Task: estimate the SevenNet-l3i5 (machine-learned potential) result for MgLa2O2 in I4/mmm.
Answer: volume 24.4 Å^3/atom

Q: What does optB86b-vdW give for Sc2Ge2Te7 in C2/m (remark: doubtful: it includes the strain energy of another functional's geometry)?
A: The E_f is -0.33 eV/atom.

As measured, unstrained CdAl2S4 (I-4) has a highest zone-centre phonon of 446.9 cm⁻¹ (single crystal, Raman scattering at room temperature).
Q: What does vdW-DF3-opt2 give for cadmium aluminum sulfide in R-3m (on the lattice of MgAl2S4) (remark: without LO-TO splitting)?
A: The highest phonon wavenumber at q = 0 (without LO–TO splitting) is 579 1/cm.

Task: estimate the G0W0+BSE result for MgCs2H4 in I4/mmm.
Answer: electron–hole binding energy of the lowest direct excitonic state 0.578 eV and BSE refractive index at 589 nm 1.901

Q: What does DFT (r2SCAN) give for AgIrTi4 in P4/mmm (at 4 GPa)?
A: The theoretical energy band gap is 0.00 eV.

Task: estimate the hybrid DFT (HSE06) result for L12 CoNi3.
Answer: volume 11.1 Å^3/atom

Q: What does DFT (r2SCAN) give for AlNbZrC in P-6m2?
A: The crystallographic density Dx is 5.862 g/cm³, the mean NN distance is 2.410 angstrom, the lattice constant a is 3.195 angstrom, the lattice parameter c is 14.30 angstrom and the shortest Al nearest-neighbor distance is 2.882 angstrom.

Task: estimate the r²SCAN+SOC result for Cu2InAlS2Se2 in P1.
Answer: directionally averaged hole effective mass (harmonic mean) 0.528 m₀

Task: estimate the HSE12s result for Co2VSi2 in I4/mmm.
Answer: lowest zone-center optical phonon frequency (negative if imaginary) 127.8 1/cm

Task: estimate the HSE12 result for FeGa in Cmcm (remark: not the ground state).
Answer: density of electronic states g(E) within roughly 0.2 eV on either side of the Fermi level 0.225 states/eV per atom, degree of spin polarisation around EF -10.08 % and maximum local spin moment 3.042 Bohr magnetons

Q: What does DFT (r2SCAN) give for K3SeO4H in P-43m (remark: without LO-TO splitting)?
A: The highest phonon wavenumber at q = 0 (without LO–TO splitting) is 854 1/cm.

Task: estimate the DFT-PBEsol result for SnAlKO4 in I-4.
Answer: static relative permittivity 6.6

Q: What does PBEsol+DMFT give for PdNO2F6 in Cmmm (at 1.5 GPa)?
A: The largest paramagnetic-state d-shell local moment at long times is 0.729 Bohr magnetons and the largest instantaneous d-shell magnetic moment is 1.381 Bohr magnetons.

Task: estimate the hybrid DFT (HSE06) result for CuIrY2C in P4/mmm.
Answer: bulk elastic modulus 123 GPa

Experimentally, ZnGeN2 (Pna21) has a band gap of 3.4 eV (photoluminescence).
Q: What does DD-r²SCANH give for zinc germanium dinitride in R-3m?
A: The theoretical lowest direct bandgap is 2.379 eV.

Task: estimate the LAK result for ordered HgSn0.5Ge0.5P2 in I-4.
Answer: directionally averaged hole effective mass (harmonic mean) 0.117 m₀

Q: What does HSEsol give for ZnAg2Au in I-4m2?
A: The theoretical energy band gap is 0.00 eV.

Q: What does HISS give for MoSiGe in P3_212 (+1.5% biaxial strain in the (0001) plane)?
A: The theoretical energy band gap is 0.63 eV.

Task: estimate the DFT-PBEsol result for ordered Sc0.5In0.25Ga0.25N in Cmmm (remark: without LO-TO splitting).
Answer: highest phonon wavenumber at q = 0 (without LO–TO splitting) 627 1/cm

Q: What does BLYP give for AgCuY2 in Amm2 (remark: doubtful: it includes the strain energy of another functional's geometry)?
A: The E_f is -0.34 eV/atom.

Q: What does PET-MAD-S 1.6 (machine-learned potential) give for Al4Ga3P6Sb in R3m?
A: The bulk elastic modulus is 75 GPa.

Task: estimate the DFT-PBEsol result for Mn3HgS2Te2 in R3m (remark: not the ground state).
Answer: volume 25.9 Å^3/atom

Task: estimate the DFT-PBEsol result for ordered Mg0.25Cd0.25Zn0.5S in I-42m.
Answer: theoretical energy band gap 2.00 eV

Task: estimate the DFT (r2SCAN) result for ScRu2Si2 in I4/mmm.
Answer: lattice constant a 4.116 angstrom, lattice parameter c 9.248 angstrom, crystallographic density Dx 6.428 g/cm³, mean NN distance 2.491 angstrom and mean bond length at the Ru site for 4-fold coordination 2.340 angstrom